Simulation summary

Crystal  Space group  Case  Functional  Volume [Å³ per atom]  measured
Cs2BaCl2Br2  I4/mmm  -  SevenNet-0 (machine-learned potential)  48  -
Ag<sub>4</sub>GaInZn<sub>2</sub>  Cmmm  under uniaxial strain of +1.5% in the [001] direction  HSE  17  -
Bi<sub>2</sub>OS<sub>2</sub>  P4/nmm  -  r2SCAN+D3(BJ)+SOC  22  -
BaSi<sub>2</sub>  P6/mmm  -1% isotropic strain within the (11-20) plane  MS-B86bl  25  unstrained BaSi2 (P6/mmm): volume 26.87 Å³/atom (diffraction)
Ti4FeZn  P4/mmm  -  r²SCAN  15  -
Al<sub>2</sub>BGaP<sub>4</sub>  R3m  -  HSE12  18  -
Al3N2P  P31m  -  LAK  13  -
Pb<sub>3</sub>SeSnTe<sub>3</sub>  P4/mmm  +2% isotropic strain within the (001) plane  HISS+SOC  33  -
GaMgNi  I4mm  -  GGA-PBEsol  14  -
GaN<sub>2</sub>Sc  R-3m  -  LDA  10  -
GaHfRhRu  F-43m  -  r²SCAN  15  -
C<sub>4</sub>Si<sub>3</sub>Ti  R3m  -  PET-MAD-S 1.6 (machine-learned potential)  11  -